Simulation summary

Task: estimate the a Pourbaix diagram (r²SCAN+U, with tabulated energies of ions and oxides) result for SrLa3ZnNiO8 (space group Cm) (pH: 7).
Answer: driving force to decompose in water at pH 7 and 1.23 V 0.35 eV per atom, share of its atoms other than O and H that dissolve or leave as gas at pH 7 and 1.23 V 100 % and volume of the solids with oxygen that it turns into at pH 7 and 1.23 V, over its own 0.0

Q: What does a Pourbaix diagram (r²SCAN+U, with tabulated energies of ions and oxides) give for Li₁₃Co₆RuO₂₀ (space group P1) (pH: 7)?
A: The driving force to decompose in water at pH 7 and 1.23 V is 0.28 eV per atom, the share of its atoms other than O and H that dissolve or leave as gas at pH 7 and 1.23 V is 65 % and the volume of the solids with oxygen that it turns into at pH 7 and 1.23 V, over its own is 0.7.

Q: What does a Pourbaix diagram (r²SCAN, with tabulated energies of ions and oxides) give for Ba7Rh2O11 (space group I4/mmm) (pH: 7)?
A: The driving force to decompose in water at pH 7 and 1.23 V is 0.73 eV per atom, the share of its atoms other than O and H that dissolve or leave as gas at pH 7 and 1.23 V is 78 % and the volume of the solids with oxygen that it turns into at pH 7 and 1.23 V, over its own is 0.2.

Q: What does a Pourbaix diagram (r²SCAN, with tabulated energies of ions and oxides) give for EuTiO₃(OH) (space group C2/m) (pH: 7)?
A: The driving force to decompose in water at pH 7 and 1.23 V is 0.04 eV per atom, the share of its atoms other than O and H that dissolve or leave as gas at pH 7 and 1.23 V is 50 % and the volume of the solids with oxygen that it turns into at pH 7 and 1.23 V, over its own is 0.4.

Q: What does a Pourbaix diagram (r²SCAN, with tabulated energies of ions and oxides) give for Ba2TaMoO6 (space group Fm-3m) (pH: 7)?
A: The driving force to decompose in water at pH 7 and 1.23 V is 0.48 eV per atom, the share of its atoms other than O and H that dissolve or leave as gas at pH 7 and 1.23 V is 73 % and the volume of the solids with oxygen that it turns into at pH 7 and 1.23 V, over its own is 0.4.

Q: What does a Pourbaix diagram (r²SCAN, with tabulated energies of ions and oxides) give for Cs3CuO3 (space group P63/m) (pH: 7)?
A: The driving force to decompose in water at pH 7 and 1.23 V is 0.92 eV per atom, the share of its atoms other than O and H that dissolve or leave as gas at pH 7 and 1.23 V is 75 % and the volume of the solids with oxygen that it turns into at pH 7 and 1.23 V, over its own is 0.1.

Q: What does a Pourbaix diagram (r²SCAN, with tabulated energies of ions and oxides) give for Sc2PtSn (space group P21/m) (pH: 7)?
A: The driving force to decompose in water at pH 7 and 1.23 V is 5.32 eV per atom, the share of its atoms other than O and H that dissolve or leave as gas at pH 7 and 1.23 V is 0.0 % and the volume of the solids with oxygen that it turns into at pH 7 and 1.23 V, over its own is 1.5.

Q: What does a Pourbaix diagram (r²SCAN+U, with tabulated energies of ions and oxides) give for CsFeO₂ (space group Cc) (pH: 7)?
A: The driving force to decompose in water at pH 7 and 1.23 V is 0.37 eV per atom, the share of its atoms other than O and H that dissolve or leave as gas at pH 7 and 1.23 V is 50 % and the volume of the solids with oxygen that it turns into at pH 7 and 1.23 V, over its own is 0.3.